DFT results

crystal	symmetry	case	method	remark	result	observed
Ti3MoC3	Cmcm	-	PET-OMAD-S (machine-learned potential)	-	lowest ω_opt(Γ) (< 0 if imaginary) 151.3 cm-1	-
La₂SnO₅	Pbam	-	hybrid DFT (HSE06)	-	Voigt–Reuss–Hill shear modulus 69.63 GPa; polycrystalline Young's modulus (Hill) 182.4 GPa; Poisson's ratio ν_H in the Hill approximation 0.310; speed of sound (longitudinal, polycrystalline) 5.872 km/s; transverse acoustic velocity v_T in polycrystalline form 3.083 km/s; θ_D from the mean sound velocity 431.1 K	-
K₂Na₂HgAs₂(112̄0) surface	R3̄m	t_film = 13.3 Å	DFT (r2SCAN)	-	γ_surf 0.30 J m-2	-
Cs₂AlF₅	P4/mmm	-	DFT (LDA)	doubtful: it includes the strain energy of another functional's geometry	formation enthalpy -3.44 eV atom⁻¹	-
ZrTiSi(100) surface	P4/nmm	t_film = 7.5 Å	DFT-PBEsol	-	γ_surf 2.39 J m-2	-
Mn2IrN	P-6m2	(11-20) surface, 4.0 Å film	DFT (r2SCAN)	doubtful: the cells may be in different spin or electronic states, so their differences needn't come from the stated change	γ_surf 1.85 J m-2	-
Ba₂Au₄Sn₃Sb	C222	Li_Au defect (site 1 of 3), substitution level 1/12	GAM	-	average DOS within approximately ±0.4 eV of the Fermi level 0.469 states/eV per atom	-
Cs2TaOCl5	I4mm	neutral Cs vacancy, 36-atom cell, from the pure elements	DFT (r2SCAN)	-	formation enthalpy 6.05 eV	-
β-CrAsO₄	-	-	DFT (r2SCAN)	-	maximum local spin moment 2.542 Bohr magnetons	-
Y₂Se₃	C2/m	v_Se⁰ defect (site 1 of 2), 30-atom cell, Y-rich growth conditions	r2SCAN+D3(BJ)-ATM	doubtful: it includes the strain energy of another functional's geometry	formation enthalpy 1.06 eV	-
K₅F₄Cl	R3̄m	v_F⁰ defect (site 1 of 2), 40 atoms/cell	DFT (r2SCAN)	-	net spin magnetization integrated over the cell 1 Bohr magnetons; maximum local spin moment 0.021 Bohr magnetons	-
Cs₃KAg₂Sb₂	Pm	v_Sb⁰ defect (9-fold site), 32-atom supercell, elemental reference states	DFT (LDA)	doubtful: it includes the strain energy of another functional's geometry	formation enthalpy 2.70 eV	-
V₃W	Fm3̄m	neutral vanadium on the W site, 32-atom cell, W-rich growth conditions	vdW-DF-cx	doubtful: it includes the strain energy of another functional's geometry	formation enthalpy 0.34 eV	-
orthorhombic SrNbO₃	-	-	DFT-PBEsol	-	volume 12.9 Å³/atom	volume 13.07 Å³/atom (diffraction)
EuHgPb	P63mc	-	HSEsol	doubtful	average DOS within approximately ±0.2 eV of the Fermi level 0.112 states/eV per atom	-
VTaO₄(001) surface	P2₁/c	t_film = 10.0 Å	r2SCAN+D3(BJ)	-	maximum local spin moment 1.659 Bohr magnetons	-
ZrVO₄	C2/m	-	PBE0	-	theoretical widest DOS gap near the Fermi level E_F 3.827 eV; theoretical energy separation between the highest filled and lowest empty states 3.827 eV; maximum local spin moment 0.791 Bohr magnetons	-
Pd₂Si	P4/nmm	v_Pd⁰ defect (9-fold site), 24-atom cell, Si-rich growth conditions	PET-OMat-S (machine-learned potential)	-	formation enthalpy 0.92 eV	-
HfZr₄Zn₃	P4/mmm	Ta_Zr defect (next to 4 Hf, 4 Zn and 4 Zr), substitution level 1/16	hybrid DFT (HSE06)	doubtful: the cell may not be fully relaxed	average DOS within approximately ±0.4 eV of the Fermi level 0.606 states/eV per atom	-
Rb₂VF₄	I4/mmm	Va_F⁰ defect (next to 2 V), 28 atoms/cell	DD-PBE0	-	theoretical widest DOS gap near the Fermi level E_F 3.449 eV; theoretical energy separation between the highest filled and lowest empty states 3.449 eV; net spin magnetization integrated over the cell 1 Bohr magnetons; maximum local spin moment 2.532 Bohr magnetons	-
Cu₂CdGeSe₂Te₂	Fmm2	-	rSCAN	-	average DOS within approximately ±0.4 eV of the Fermi level 0.097 states/eV per atom	-
Ga₄AlAs₃Sb₂(112̄0) surface	R3m	t_film = 6.2 Å	PET-OMat-S (machine-learned potential)	-	γ_surf 0.50 J m-2	-
orthorhombic RuB₂	-	Ga_Ru defect, substitution level 1/8	hybrid DFT (HSE06)	-	average DOS within approximately ±0.4 eV of the Fermi level 0.166 states/eV per atom	-
WMoS2Te2	R3m	N substituting for S (next to 3 Mo), 1 in 8	DFT (LDA)	doubtful: the moment doesn't fit the electron count, so bands are partly filled on this k-mesh	net spin magnetization integrated over the cell 0.556 Bohr magnetons; maximum local spin moment 0.100 Bohr magnetons	-